Computed values

| Formula | Space group | Method | Formation energy [eV per atom] | experimental value |
|---|---|---|---|---|
| c-boron monophosphide | - | r2SCAN meta-GGA | -0.48 | formation enthalpy = -115 kJ/mol, or -0.598 eV per atom (give or take 0.024, from β-rhombohedral boron and white phosphorus, at 298 K, by fluorine combustion calorimetry) |
| TaSe3 | P21/m | optB86b-vdW | -0.68 | - |
| Lu2SnS5 | Pmmn | r2SCAN meta-GGA | -1.60 | - |
| Na3VMn6Ga2As8 | P-3m1 | r2SCAN meta-GGA | -0.47 | - |
| ThRu4As10P2 | C2/m | DFT (PBEsol) | -0.55 | - |
| LaCrO3 | Pnma | r2SCAN meta-GGA | -3.19 | formation enthalpy = -1536 kJ/mol (298.15 K, from solid-state cell emf measured at 875-1175 K) |
| magnesium palladium chloride (MgPdCl4) | P-1 | r2SCAN meta-GGA | -1.38 | - |
| Mg2CuAgSb2 | I-4c2 | r2SCAN meta-GGA | -0.26 | - |
| BaSrTi2O6 (BST 50/50) | P4/mmm | HSE06 hybrid DFT | -3.25 | - |
| intermetallic VFeCoBe | F-43m | r2SCAN meta-GGA | -0.18 | - |
| gallium aluminum arsenide (GaAl2As3) | Cc | HSE06 hybrid DFT | -0.56 | - |
| mercury cadmium sulfide (HgCdS4) | P2_1/c | r2SCAN+rVV10 | -0.27 | - |
| Na3CaFe2(PO4)3 | P-1 | r2SCAN+U | -2.51 | - |
| potassium technetium oxide (K3Tc4O12) | Im-3m | r2SCAN+rVV10 | -1.78 | - |
| AgCdZn2 | Pmn21 | r2SCAN meta-GGA | 0.00 | - |
| NaCu2AsSe4 | I-42m | r2SCAN meta-GGA | -0.38 | - |
| BaGeP2 | I-42d | HSE06+D3 | -0.72 | - |
| Si3Te5S | P2_1/c | r2SCAN meta-GGA | -0.20 | - |
| BiSbTe3 | C2/m | r2SCAN+rVV10 | -0.19 | - |
| Ti4B2S3 | P-6m2 | r2SCAN meta-GGA | -1.44 | - |
| ZnTc2O8 | P-3 | vdW-DF3-opt2 | -1.53 | - |
| Rb3KBa2Cu2 | P3 | r2SCAN meta-GGA | -0.01 | - |
| NaMgBi | P4/nmm | r2SCAN+rVV10 | -0.52 | - |
| La2YCu2O4Se2 | I4/mmm | r2SCAN meta-GGA | -2.50 | - |